Mg$_{2}$SCl$_{2}$ (No. 164) by r2SCAN+rVV10 => density 2.48 g/cm³, energy above competing phases 3 meV/atom, cohesive energy 3.88 eV/atom
Pb$_{2}$BrF$_{3}$ (No. 164) by GGA-PBE => volume 20 Å³/atom
K$_{2}$NiCl$_{6}$ (No. 123) by r2SCAN+rVV10 => energy of formation -1.4 eV/atom
Li$_{2}$Ni$_{3}$RhO$_{6}$ (No. 12) by r2SCAN+U => net moment 0.0 μB/atom
LuSCl (No. 186) by r2SCAN+rVV10 => energy of formation -2.4 eV/atom
As$_{2}$O$_{3}$ (diarsenic trioxide) (No. 43) by r2SCAN+D4 => density 3.69 g/cm³; vs experimental value: As2O3 (cubic (arsenolite), Fd-3m): density 3890 kg/m³
TlTaS3 (Pnma) by r²SCAN => density 6.73 g/cm³, energy above competing phases -32 meV/atom, cohesive energy 4.74 eV/atom
VMnRh2 (Fm-3m) by GGA-PBE => net moment 1.2 μB/atom
NiMn$_{2}$Cr$_{2}$O$_{8}$ (No. 1) by r²SCAN => energy of formation -2.0 eV/atom
Ca$_{2}$Rh$_{2}$In (No. 127) by r²SCAN => calculated band gap 0.0 eV
CrReO$_{4}$ (No. 12) by GGA-PBE => volume 10 Å³/atom; vs experimental value: volume 10.23 Å³/atom (diffraction)
BaAlH$_{5}$ (No. 33) by r²SCAN => volume 12 Å³/atom
ScRe$_{2}$Si$_{2}$ (No. 59) by r²SCAN => energy of formation -0.3 eV/atom
Sr$_{2}$LuVO$_{6}$ (No. 36) by r²SCAN => net moment 0.0 μB/atom
CsAuCl2 (Pa-3) by r²SCAN => volume 39 Å³/atom
TiVS2 (P-3m1) by r²SCAN => bulk modulus 89 GPa
Mo$_{2}$HF$_{7}$ (No. 109) by r2SCAN+U => largest altermagnetic splitting 0.37 eV, mean altermagnetic splitting 0.064 eV, lead of the best altermagnetic order over the best other 5.7 meV per magnetic atom
zabuyelite (Li2CO3) (C2/c), start: r²SCAN by G0W0 from r2SCAN => least direct gap by G0W0 from r2SCAN 9.62 eV, excess of the least direct gap over the band gap by G0W0 from r2SCAN 0.13 eV; vs experimental value: optical gap 7.5 eV (roughly, between 7.1 and 7.6 eV by the onset's assumed shape, at 295 K, by reflection electron energy loss spectroscopy)
WC-type zirconium monosulfide by HSE => calculated band gap 0.0 eV; vs experimental value: ZrS (NaCl type, Fm-3m): band gap 0 eV (a metal, no gap)
LuHO (P42/mmc), start: r²SCAN by GW (G0W0 from r2SCAN) => calculated band gap 4.6 eV
U3Ir2Si4 (P-62m) by r²SCAN => density 11.66 g/cm³, energy above competing phases 15 meV/atom, cohesive energy 6.20 eV/atom, states at Fermi level 0.66 per eV per atom
UPt$_{2}$Sn$_{2}$ (No. 129) by r²SCAN => largest atomic moment 2.75 μB, magnetisation 0.00 T, size of the spin polarisation at Fermi level 0.0 %, lead of parallel spins over the best other order -41 meV per magnetic atom
Cs$_{2}$NaCmBr$_{6}$ (No. 225) by r2SCAN+rVV10 => volume 36 Å³/atom
HgO (mercury oxide) (No. 193) by r2SCAN+rVV10 => density 9.18 g/cm³, cohesive energy 2.06 eV/atom; vs experimental value: HgO (Pnma): density 11.14 g/cm³ (293 K, red form), cohesive energy 400 kJ/mol, or 2.07 eV per atom (heats of formation)
SrGdMoO$_{4}$ (No. 36) by r2SCAN+U => calculated least direct gap 2.24 eV
Cr$_{2}$TiN$_{3}$ (No. 71) by GGA-PBE => largest atomic moment 1.98 μB, magnetisation 0.00 T, size of the spin polarisation at Fermi level 0.0 %, lead of parallel spins over the best other order -56 meV per magnetic atom
CuFeVS$_{4}$ (No. 112) by r²SCAN => volume 22 Å³/atom
NiOsO3(OH) (Pc) by r2SCAN+U => spin polarisation of a current along its best direction 0.0 %, largest altermagnetic splitting 0.00 eV, mean altermagnetic splitting 0.000 eV, lead of the best altermagnetic order over the best other -27.0 meV per magnetic atom
NaAg$_{2}$AlF$_{6}$ (No. 148) by HSE => calculated band gap 4.5 eV
LiY$_{2}$CuTe$_{4}$ (No. 160) by HSE => calculated band gap 1.2 eV
RuCrSr2O6 (Cmc2_1), transition: Curie by r2SCAN linear response => Curie-Weiss temperature by linear response -1071 K, magnon bandwidth by linear response 236 meV
BaCu$_{2}$TiS$_{4}$ (No. 3) by r2SCAN+rVV10 => volume 23 Å³/atom